First-principles data

| Formula | Space group | System | measured | Method | Volume [Å³/atom] |
|---|---|---|---|---|---|
| RhSn2 | Fm-3m | - | RhSn2 (I4/mcm): volume = 19.25 Å³/atom (diffraction) | HSE06 | 21.1 |
| NbHfS2Te2 | P3m1, trigonal | - | - | rVV10 | 25.6 |
| Ni3ZnAl2 | P4/mmm | - | - | MACE-MPA-0 (machine-learned potential) | 12.1 |
| Pb3O4 | Pbam | - | Pb3O4 (P42/mbc): volume = 18.20 Å³/atom (293 K, diffraction) | LDA | 15.7 |
| PtPdFr2O4 | Amm2, orthorhombic | - | - | HISS | 25.3 |
| B1 LiBr | - | - | volume = 20.81 Å³/atom (diffraction) | LDA | 18.7 |
| Ta2HfN | P4/nmm, tetragonal | at 6 GPa | - | SCAN+rVV10 | 14.3 |
| Zn2HgMgTe4 | P3m1, trigonal | (0001) biaxial strain, ε = -2% | - | PET-OMat-S (machine-learned potential) | 31.7 |
| In2Al2N2PAs | Pmm2, orthorhombic | - | - | r²SCAN | 17.8 |
| ZrBaN2 | R-3m, rhombohedral | - | - | r²SCAN | 15.9 |
| Sc4N2O3 | C2/m | - | - | r²SCAN | 12.4 |
| ZnHgTe2 | P3m1 | -1.5% biaxial strain in the (11-20) plane | - | r2SCAN+SOC | 31.3 |
| RuCr4 | I4/m, tetragonal | (001) biaxial strain, ε = -2% | - | MS-PBEl | 11.5 |
| HgCdTe2 | Pmc2_1, orthorhombic | - | - | r²SCAN | 35.4 |
| Nb2Ta2Zr | C2/m, monoclinic | - | - | PBEsol | 18.3 |
| GaIn2As2Sb | P3m1 | - | - | PET-MAD-S 1.6 (machine-learned potential) | 28.7 |
| Ca3GeO | Imma, orthorhombic | - | Ca3GeO (Pm-3m): volume = 21.14 Å³/atom (diffraction) | PBEsol | 20.4 |
| Al2Ga2B3Sb7 | I-4m2, tetragonal | - | - | LDA | 23.2 |
| AuCuY2 | Fm-3m, cubic | - | - | PET-OMat-S (machine-learned potential) | 22.2 |
| InIrLaCa | Amm2, orthorhombic | - | - | PET-MAD-S 1.6 (machine-learned potential) | 26.9 |
| L12 PdPt3 | - | - | - | optB86b-vdW | 15.2 |
| Zn3Hg2CdS6 | Pmm2, orthorhombic | - | - | PBEsol | 22.0 |
| SnPbGe3Si3 | Pm | - | - | LDA | 24.7 |
| L12 Pd3Sn | Pm-3m | +2% biaxial strain in the (110) plane | unstrained Pd3Sn (Pm-3m): volume = 15.61 Å³/atom (diffraction) | HISS | 16.2 |